Li<sub>7</sub>O<sub>6</sub>Ta in R3, no. 146, uniaxial strain ε = -1.2% along [0001]
functional: GW (G₀W₀@PBE)
computed lowest direct bandgap: 6.972 eV

AgBrCl<sub>2</sub>Pb in Pm, no. 6
functional: HSEsol
maximum zone-centre phonon frequency ω<sub>max</sub> of the modelled cell: 213.8 cm-1
enthalpy of mixing ΔH<sub>mix</sub> from the Pm end members AgPbBr<sub>3</sub> and AgPbCl<sub>3</sub>: -1.025 meV/atom

rutile IrO<sub>2</sub>, uniaxial strain ε = -1% along [100]
functional: r²SCAN
bulk resistivity at room temperature: 8 μΩ cm
lab value: unstrained IrO2 (P42/mnm): resistivity = 50 μΩ cm (300 K)

ZrGa2Si in P4/mmm, on the lattice of ZrGa2Al
functional: MS-B86bl
remark: doubtful
mean magnitude of the group velocity on the Fermi surface: 6.287 10⁵ m/s

ordered Cs<sub>0.5</sub>Rb<sub>0.5</sub>AuF<sub>4</sub> in Imm2, no. 44
functional: HSE06
cell volume per atom: 19 A^3/atom

W3Ti in Fm-3m, on the lattice of W3Mo
functional: mBEEF
remark: doubtful
DOS within ~0.2 eV of E<sub>F</sub>: 0.757 states/eV per atom

MgPdSi<sub>2</sub>Sr in F222, no. 22
functional: TM
DOS within ~0.4 eV of E<sub>F</sub>: 0.349 states/eV per atom

Cl<sub>2</sub>CsIn in R-3m, no. 166
functional: LDA
remark: without LO-TO splitting
top zone-centre optical mode: 148 cm-1

CdI2-type Te<sub>2</sub>Ti, uniaxial strain ε = +1% along [1-100]
functional: HSE06+D3(BJ)
DOS within ~0.2 eV of E<sub>F</sub>: 0.321 states/eV per atom
mean magnitude of the group velocity on the Fermi surface: 5.307 10⁵ m/s
energy relative to the unstrained structure: 0.739 meV/atom
uniaxial tensile stress (negative in compression): 0.979 GPa

CaRhSn<sub>5</sub> in P4/mmm, no. 123
functional: GGA-PBEsol
bulk resistivity at room temperature: 34 μΩ cm

rock salt CTi, +2% strain along [111], no Poisson relaxation
functional: HISS
computed bandgap energy: 0.0 eV

YCuGa2Al4 in P4/mmm
functional: SCAN+rVV10
formation energy: -0.4 eV/atom

OZr<sub>2</sub> in P-3m1, no. 164
functional: LDA
lowest zone-center optical phonon frequency (negative if imaginary): 110.1 cm-1

NaAg4Br5 in I4/mmm, -1.6% biaxial strain in the (001) plane
functional: MACE-MPA-0 (machine-learned potential)
cell volume per atom: 25 A^3/atom

ZnCd2HgS4 in P-42m
functional: HSE06
cell volume per atom: 24 A^3/atom

Cs3TeH in Pm-3m
functional: GGA-PBEsol
incompressibility: 13 GPa

CuLa<sub>3</sub>Se<sub>7</sub>Sn in P6<sub>3</sub>, no. 173, (0001) biaxial strain, ε = +2.4%
functional: r²SCAN
ε<sub>zz</sub> (z normal to the (0001) plane): -2.494 %

GeSc<sub>2</sub>Te in P6<sub>3</sub>/mmc, no. 194, uniaxial strain ε = +3.6% along [11-20]
functional: r²SCAN
length of lattice vector a: 4.030 angstrom
c-axis lattice parameter: 13.25 angstrom
crystal density: 5.059 g/cm3
mean nearest-neighbor separation: 2.791 angstrom
shortest Sc–X distance (X in the first shell): 2.724 angstrom
longest Sc bond length in the first coordination shell: 3.029 angstrom

NbO in Pm-3m, no. 221, uniaxial strain ε = -1% along [111]
functional: HSE12s
computed bandgap energy: 0.0 eV
lab value: unstrained NbO (Pm-3m): band gap = 0 eV (a metal, no gap)

Ta3Tl in P4/mmm, at 3 GPa
functional: GGA-PBEsol
DOS within ~0.2 eV of E<sub>F</sub>: 0.517 states/eV per atom
mean magnitude of the group velocity on the Fermi surface: 3.756 10⁵ m/s

Ru<sub>5</sub>Si<sub>4</sub>Ti in P4/mmm, no. 123
functional: GGA-PBEsol
formation energy: -0.7 eV/atom

HfNiSi in Pnma
functional: GGA-PBEsol
crystal density: 10.32 g/cm3
mean nearest-neighbor separation: 2.445 angstrom
length of lattice vector a: 6.362 angstrom
unit cell dimension b: 3.754 angstrom
c-axis lattice parameter: 7.151 angstrom
average Ni-site bond length (4 nearest neighbors): 2.373 angstrom

ordered Rb<sub>0.5</sub>Li<sub>0.5</sub>Br in P4/nmm, no. 129
functional: WC
cell volume per atom: 30 A^3/atom
lab value: Rb0.5Li0.5Br (Cmcm): volume = 31.56 Å³/atom (diffraction)

CsRb2KH4 in P4/mmm, -4.5% biaxial strain in the (001) plane
functional: PBEsol+D3(BJ)
energy relative to the unstrained structure: 15.64 meV/atom
average of the two in-plane principal stresses (tension taken as positive): -2.278 GPa